Q: What does r2SCAN give for Zn$_{3}$Pt$_{4}$Ge$_{4}$ (R$\bar{3}$m, no. 166)?
A: The ρ is 11.28 g/cm3, the signed distance to the hull of all other phases (positive above) is 31 meV atom⁻¹, the cohesive energy E$_{c}$ is 4.27 eV/atom and the density of states at the Fermi level is 0.33 per eV per atom.

Task: estimate the the study of a defect (r2SCAN, against HSE06's band edges) result for Be on Al's site in delafossite CuAlO2 (R-3m).
Answer: defect formation energy at mid-gap under the most favorable growth conditions 0.69 eV

Q: What does r2SCAN give for the (10-10) surface of Sc3Ti2Si3 (P63/mcm) (remark: on the Sc side of (10−10), C next to Sc, H to Sc and Ti)?
A: The E$_{a}$(CH$_{4}$(g) dissociative adsorption, r2SCAN) is 0.41 eV, the ΔE‡_diss(CH$_{4}$*, r²SCAN) is 0.63 eV and the r2SCAN TS energy for CH$_{4}$ dissociation relative to the gas-phase molecule and clean surface is 0.41 eV.

Task: estimate the r2SCAN result for SrLaZnSbO6 (P-1).
Answer: volume 12.8 Å^3/atom

Task: estimate the r2SCAN+rVV10 result for OsSbS (Pbca, no. 61).
Answer: formation energy from the elements -0.34 eV/atom

Task: estimate the HSE06 result for Lu5Bi3S12 (P21/m).
Answer: calculated minimum vertical gap between the valence and conduction bands 2.52 eV

Q: What does r2SCAN give for Mg$_{3}$Nd$_{6}$O$_{2}$N$_{2}$Se$_{6}$F$_{2}$ (P$\bar{1}$, no. 2)?
A: The formation energy from the elements is -2.46 eV/atom.

Task: estimate the r2SCAN result for CuHf$_{3}$O (Cmcm, no. 63).
Answer: ρ 12.97 g/cm3, signed distance to the hull of all other phases (positive above) 31 meV atom⁻¹, cohesive energy E$_{c}$ 6.37 eV/atom and density of states at the Fermi level 0.77 per eV per atom

Task: estimate the r2SCAN, initial state alone result for AlBeCdAgS$_{4}$ (I$\bar{4}$, no. 82) (element: Ag).
Answer: average Ag 3d5/2 binding energy in the initial-state approximation 366.06 eV and largest initial-state Ag 3d5/2 core-level shift between any two sites 0.00 eV

Q: What does r2SCAN+rVV10 give for wolframite-type ScNbO4 (P2/c)?
A: The ρ is 4.84 g/cm3, the signed distance to the hull of all other phases (positive above) is -54 meV atom⁻¹ and the cohesive energy E$_{c}$ is 7.12 eV/atom.

Task: estimate the r2SCAN+rVV10 result for GdLi$_{3}$N$_{2}$ (Ia$\bar{3}$, no. 206).
Answer: volume 12.0 Å^3/atom

Task: estimate the HSE06 result for Rb$_{4}$Nb$_{4}$SbO$_{24}$B$_{7}$ (P1, no. 1).
Answer: calculated band gap E$_{g}$ 4.48 eV

Task: estimate the HSE06 result for Ca2Mg2ZrSi3O12 (I41/acd).
Answer: calculated minimum vertical gap between the valence and conduction bands 4.86 eV

Q: What does r2SCAN+rVV10 give for BiIn2O3F3 (P2/c)?
A: The ρ is 7.34 g/cm3, the signed distance to the hull of all other phases (positive above) is 41 meV atom⁻¹ and the cohesive energy E$_{c}$ is 4.33 eV/atom.

Q: What does r2SCAN+rVV10 give for a (11$\bar{2}$0) slab of moissanite-6H (SiC) (atoms: as cut, against: water)?
A: The VBM depth below vacuum (semi-local functional) is 5.99 eV and the semi-local DFT electron affinity (EA) is 3.63 eV.
In experiments on SiC (6H, P63mc), the electron affinity is 3.7 eV (300 K). In experiments on SiC (phase not stated), the ionisation energy is 6.5 eV (approximate value).

Task: estimate the r2SCAN result for a (21$\bar{3}$1) slab of Zn$_{6}$Ni$_{11}$Th$_{2}$ (R$\bar{3}$m, no. 166) (non-spin-polarized).
Answer: specific surface energy 1.70 J/m2

Q: What does r2SCAN give for Hg$_{2}$Zr$_{3}$N$_{2}$ (R$\bar{3}$m, no. 166)?
A: The formation energy from the elements is -1.16 eV/atom.

Q: What does r2SCAN give for a (100) slab of AcS (Fm$\bar{3}$m, no. 225)?
A: The specific surface energy is 0.63 J/m2.

Task: estimate the r2SCAN result for Hf$_{9}$Zn$_{8}$N$_{18}$ (P3m1, no. 156).
Answer: formation energy from the elements -1.09 eV/atom

Q: What does RPBE give for a (110) slab of Co$_{2}$GeSe (Pmc2$_{1}$, no. 26)?
A: The DFT-RPBE adsorption energy E$_{ads}$ of H is -0.11 eV.

Q: What does r2SCAN+rVV10 give for MnTaO2N (Cc)?
A: The magnetization M is 0.00 μB/atom.

Q: What does r2SCAN+rVV10 give for a (100) slab of SiAsS (Pnna, no. 52) (against: water)?
A: The VBM depth below vacuum (semi-local functional) is 6.00 eV and the semi-local DFT electron affinity (EA) is 3.50 eV.

Task: estimate the HSE06 result for β-GaO(OH) (Pmn21).
Answer: volume 7.9 Å^3/atom
In the lab, GaO(OH) (Pnma) shows a volume of 8.22 Å³/atom (293 K, diffraction).

Q: What does r2SCAN give for a dilute O solute in TaNbC2 (P63/mmc)?
A: The solution energy of O on the C site is -3.20 eV, the C-site substitutional solution enthalpy of O at solute saturation is 0.66 eV and the relaxation volume of O on the C site is 0.8 Å3.